Computed values

r2SCAN run on Fr1 Mg1 Sb1 [P4/nmm, no. 129] finished: magnetic moment per atom = 0.0 μB/atom
r2SCAN run on Ac4 Ge1 Se3 [I4/mmm, no. 139] finished: shear modulus of elasticity = 35 GPa, tensile modulus = 88 GPa
vdW-DF3-opt2 run on Al1 F2 H2 N1 [Cc, no. 9] finished: magnetic moment per atom = 0.0 μB/atom
r²SCAN+rVV10 run on Al12 Ba1 Cd4 S12 Se9 [Pmn2₁, no. 31], neutral Cd-site vacancy (VCd), Cd-rich finished: defect formation enthalpy ΔH_f = 0.6 eV
r2SCAN run on BiZnAsO6 [P-31c], (10-12) surface finished: surface formation energy = 0.6 J/m2
r²SCAN+rVV10 run on BaMgSb [I4/mmm] finished: formation enthalpy = -0.9 eV/atom
r2SCAN run on Pd3 Te2 [P2₁/m, no. 11] finished: ρ = 8.88 g/cm³, energy above the lowest-energy combination of other phases = 85 meV per atom, cohesive energy (E_coh) = 3.68 eV/atom, total DOS at the Fermi energy = 0.51 per eV per atom; vs measured: Pd3 Te2 (Rh3Te2 type, Cmcm): density = 9.87 g/cm³ (X-ray density, X-ray diffraction)
r²SCAN+rVV10 run on Ba2 N4 Ru1 (001) surface [Pnma, no. 62] finished: valence band maximum below the vacuum level = 3.5 eV
r²SCAN+U run on Ge2 O7 V2 [C2/c, no. 15] finished: calculated band gap = 2.0 eV
r2SCAN run on Cs2 Mg2 O12 Pt1 Sb2 Ti1 [P312, no. 149] finished: magnetic moment per atom = 0.0 μB/atom
HSE06 run on In4GaAs5 [P21] finished: volume = 27 Å³ per atom
r2SCAN run on N5 Tb4 Zr2 [R3̄m, no. 166] (remark: 4f moments left out) finished: maximum local magnetic moment = 0.05 Bohr magnetons, spontaneous magnetization = 0.02 T, absolute spin polarisation at the Fermi level = 30 %
HSE06 run on Pb4La2O7 [C2/m] finished: calculated band gap = 2.8 eV
r2SCAN run on Lu2 Mg3 Pb3 (101̄3) surface [P6₃/mcm, no. 193] finished: work function Φ = 3.7 eV
r²SCAN+rVV10 run on O3 S1 [R3̄c, no. 167] finished: volume = 8 Å³ per atom; vs measured: O3 S1 (Pna21): volume = 14.49 Å³/atom (diffraction)
HSE06+MBD (on r²SCAN+D4's structures) run on B2 O6 Te1 [P1̄, no. 2], scheme: MBD, parts: layers finished: MBD-corrected HSE06 exfoliation energy E_exf = 17.1 meV Å⁻²